CHGNet 0.3.0+D3(BJ) (machine-learned potential) run on Sr3GeO (space group Pnma), +1.5% biaxial strain in the (001) plane, other dimensions held finished: E_strain = 3.757 meV per atom, average in-plane stress (tensile positive) = 1.540 GPa
MACE-MPA-0 (machine-learned potential) run on ScTiPbN (space group P-3m1), P-3m1 ordering, 17% unlike pairs finished: cell volume per atom = 17 Å³/atom
MACE-MPA-0 (machine-learned potential) run on YMgAsO (space group P4/nmm) finished: bulk modulus = 76 GPa
r2SCAN run on NiTeMoO6 (space group P21212) (remark: not the ground state) finished: largest atomic spin magnetic moment = 1.693 Bohr magnetons
rev-vdW-DF2 run on CoPdSn6 (space group R-3), fixed CoCuSn6 cell finished: density of electronic states g(E) within roughly 0.2 eV on either side of the Fermi level = 0.619 states/eV per atom
MACE-MPA-0 (machine-learned potential) run on copper aluminum ditelluride (space group Ama2) finished: vt (polycrystal) = 1.978 km/s, Debye temperature from elastic wave velocities = 216.5 K [experiment: CuAlTe2 (chalcopyrite, I-42d): Debye temperature 303 K]
r2SCAN run on Ti2PbN (space group R-3m) finished: theoretical density = 8.585 g/cm3, mean distance to the closest neighbouring atom = 2.342 Å, unit-cell parameter a = 3.225 Å, length of lattice vector c = 20.41 Å, average of the 12 shortest interatomic distances from the Pb site = 3.140 Å
HSE12 run on NiAgSn2 (space group P21/m), uniaxial strain ε = -1.5% along [010] finished: computed band gap = 0.0 eV
TASK run on Te2O2SeS (space group Pm) finished: orientationally averaged effective hole mass (harmonic average) = 0.988 mₑ, optical transition energy (median) = 5.142 eV
PBEsol run on YPt7 (space group Fm-3m) finished: cell volume per atom = 16 Å³/atom
MS1 run on AgNi2Sn4 (space group R-3m) (remark: doubtful: it includes the strain energy of another functional's geometry) finished: E_form = -0.2 eV/atom
r2SCAN run on ZrSi2-type hafnium digermanide, uniaxial strain ε = -1.5% along [100] finished: cell volume per atom = 18 Å³/atom [experiment: unstrained HfGe2 (Cmcm): volume 18.03 Å³/atom (diffraction)]
WC run on Mg2HgZnS4 (space group Cm) finished: strong optical absorption onset E_onset at 10 μm⁻¹ = 2.630 eV, R at 589 nm = 21.94 %, real refractive index (589 nm) = 2.723, k at 589 nm = 0.307, real refractive index (193 nm) = 2.156, k at 193 nm = 1.555
LDA run on NaTlAu2I4 (space group I222) finished: cell volume per atom = 33 Å³/atom
r2SCAN run on La2Ag3Al (space group Fmmm), +6.75% [001]/[010] shear strain finished: density of electronic states g(E) within roughly 0.4 eV on either side of the Fermi level = 0.745 states/eV per atom, E_strain = 8.935 meV per atom, shear stress = 1.737 GPa
LDA run on LiLa2AgO2S2 (space group P-4m2) finished: electron effective mass m* = 0.38 mₑ
LDA run on full-Heusler LuNi2Sn, fixed UNi2Sn cell finished: computed band gap = 0.0 eV
rVV10 run on TaWMo2S8 (space group P3m1) finished: cell volume per atom = 19 Å³/atom
PBEsol run on B7Bi3As2Sb2 (space group R3m) (remark: doubtful: the gap is so narrow that the bands may be inverted) finished: orientationally averaged effective hole mass (harmonic average) = 0.189 mₑ
HSE06 run on BeAg2PbS4 (space group I-42m) (remark: doubtful: it includes the strain energy of another functional's geometry) finished: E_form = -0.4 eV/atom
MACE-MPA-0 (machine-learned potential) run on Nb8Ru3Zn (space group P4/mmm) finished: cell volume per atom = 17 Å³/atom
LDA run on C9H5N (space group P-1), (001) plane strained biaxially by -0.75% finished: computed band gap = 2.8 eV
HSE06 run on NbPt3 (space group Pm-3m), uniaxial strain ε = +1.5% along [001] finished: density of electronic states g(E) within roughly 0.2 eV on either side of the Fermi level = 1.082 states/eV per atom, Fermi-surface average of vF = 3.072 10⁵ m/s
HSE06 run on Sr2LaTaO6 (space group C2/m), -3% biaxial strain in the (001) plane, other dimensions held finished: computed min. direct gap = 5.481 eV, E_strain = 26.74 meV per atom, average in-plane stress (tensile positive) = -9.631 GPa